Computed values

Formula  Space group  System  Functional  Remark  Calculated minimum direct energy gap [eV]  experimental value
GeSb2Se2Te2  -  two-dimensional structure, biaxial in-plane strain ε = +0.75%  HSE06@PBE  doubtful: the step to a band edge, which was taken from another method's bands, may not hold here  1.094  -
InAlN2  P3m1  -  DFT-PBE  -  0.706  Al0.5In0.5N (alloy, wurtzite, P63mc): optical gap = 2.56 eV (film, sputtered on sapphire, degenerate n-type 10^20-10^21 cm-3, Burstein-Moss shifted)
LiSbSe2  Cm  ε_biax = +3% in the (001) plane, all other strains zero  WC  doubtful: the gap is so narrow that the bands may be crossed or inverted  0.146  -
WMoO6  Pmn21  biaxial ε_∥ = +2%, (010) plane  HSE06@PBE  -  4.191  -
hafnium titanate (HfTiO4)  I-4m2  -  DFT-HSE06  -  4.074  -
ZrSnS3Se  P3m1  biaxial ε_∥ = -0.75%, (0001) plane  HSE06@PBE  -  2.180  -
NaBiS2  R-3m  +3% uniaxial strain along [11-20]  DFT-PBE  -  1.526  NaBiS2 (alloy, Fm-3m): band gap = 1.4 eV (nanostructure, optical absorption)
Li2ClI  R-3m  biaxial ε_∥ = -3.6%, (10-10) plane  GW (G0W0@PBE)  -  5.044  -
aluminum nitride (AlN)  -  biaxial ε_∥ = +2%, (0001) plane  DFT-PBE  -  4.079  unstrained AlN (hexagonal, P63mc): band gap = 6.3 eV
SnCdSSe  -  two-dimensional structure  DFT (LDA)  -  0.631  -
germanium monosulfide (GeS)  -  two-dimensional structure, biaxial in-plane strain ε = +0.5%  DFT-PBE  -  1.915  -
ferroelectric orthorhombic zirconium dioxide  -  -  DFT-HSE06  -  5.626  ZrO2 (monoclinic, P21/c): smallest direct gap = 5.3 eV (electron energy loss spectroscopy)
MoWTe4  C2/m  -1.5% strain along [010], no Poisson relaxation  optB88-vdW  -  0.917  -
CaMgOS  R3m  -  revTPSS  -  2.215  -
wurtzite GaAs  P63mc  -  HSE06@PBE  -  1.228  GaAs (cubic, F-43m): band gap = 1.42 eV (direct)
Mg4Sb2O9  P-3c1  -  DFT-HSE06  -  4.452  -
Sn2Zn2S3Se  P3m1  -  GW (G0W0@PBE)  -  1.957  -
Ge2N2O  Cmc21  -3.6% biaxial strain in the (100) plane, other dimensions held  DFT-PBEsol  -  3.001  -
CdZn2Se3  P63mc  -  HSE06@PBE  -  1.705  -
HfSnO4  Cmmm  biaxial ε_∥ = -0.8%, (010) plane  HSE06@PBE  -  4.335  -
Sr2SnTiO6  P4/mmm  with the lattice vectors of Sr2SnZrO6  DFT-PBE  -  1.895  -
HfZrO4  P21  on the lattice of HfTiO4  PBEsol+U  -  4.100  -
wurtzite copper(I) chloride  P63mc  -  PBEsol+D3(BJ)  -  1.085  CuCl (F-43m): band gap = 3.4 eV (direct)
WMoS2Se2  Pm  biaxial ε_∥ = -4.5%, (001) plane  PBE+D3(BJ)  -  1.135  WMoS2Se2 (alloy, P63/mmc): optical gap = 1.74 eV (nanostructure, UV-Vis absorbance)
Bi4PO4I  C2/m  -  DFT-PBEsol  -  0.223  -
Al8Te4Se3S  P3m1  -  r²SCAN+D3(BJ)  -  1.655  -
h-boron nitride  P63/mmc  -  vdW-DF  -  3.631  BN (hexagonal (h-BN), P63/mmc): smallest direct gap = 6.4 eV (film, 300 K, photocurrent spectroscopy)
zirconium silicate (ZrSiO4)  Pmmm  -  HSE06@PBE  -  3.419  -
YAl3N4  Pmmm  -  DFT-PBEsol  -  1.541  -
RbYOTe  Pmm2  -2.25% biaxial strain in the (001) plane, other dimensions held  DFT-HSE06  -  0.872  -
magnesium fluoride (MgF2)  Imma  initialized in the C2/m phase  PBE0  -  9.336  MgF2 (P42/mnm): optical gap = 11.8 eV (single crystal)
BaMg2P2  P-3m1  on the lattice of BaCd2P2  DFT-PBEsol  -  1.734  -